Sc$_{2}$Y$_{3}$AlN$_{6}$ in Cmmm, no. 65 was studied in r2SCAN, where its directionally averaged hole effective mass (harmonic mean) equals 0.386 mₑ. Within LDA, PdNb$_{2}$S$_{4}$Se$_{2}$ in C2/m, no. 12 is found to have a DOS within ~0.4 eV of E$_{F}$ of 0.182 states/eV per atom. 15R-SiC (-1.6% uniaxial strain along [11-20]) was studied in HSE06, where its lattice parameter a equals 3.069 Å, its lattice constant c equals 37.75 Å, its ρ equals 3.276 g/cc, its mean nearest-neighbor separation equals 1.869 Å, its distance from carbon to the closest atom in its first coordination shell equals 1.868 Å and its first-shell C bond distance (max.) equals 1.889 Å. When unstrained SiC (15-layer polytype, R3m) is measured, a = 3.08, c = 37.7 Å. When unstrained SiC (15R, R3m) is measured, the density is 3.21 g/cm³. Within r2SCAN, Ge$_{2}$BiSbSe$_{5}$ in Cm, no. 8 is found to have a ΔE$_{f}$ of -0.23 eV atom⁻¹.